{"formula": "FeMnNaO3", "sg": "No. 156", "xc": "r²SCAN+U", "largest atomic moment [μB]": 3.98, "magnetisation [T]": 0.00, "lead of parallel spins over the best other order [meV per magnetic atom]": -100.9}
{"formula": "AsClO4Th", "sg": "No. 12", "xc": "DD-r²SCANH with spin-orbit coupling", "excess of the least direct gap over the band gap by DD-r2SCANH [eV]": 0.00}
{"formula": "sodium hexahydroxyplatinate(IV)", "sg": "No. 147", "observed": "volume 9.33 Å³/atom (diffraction)", "xc": "r²SCAN+rVV10", "volume [Å³/atom]": 8.7}
{"formula": "La2Rh7Ge3", "sg": "P-6m2", "xc": "r²SCAN", "density [g/cm³]": 9.60, "energy above competing phases [meV/atom]": 62, "cohesive energy [eV/atom]": 5.51, "states at Fermi level [per eV per atom]": 0.82}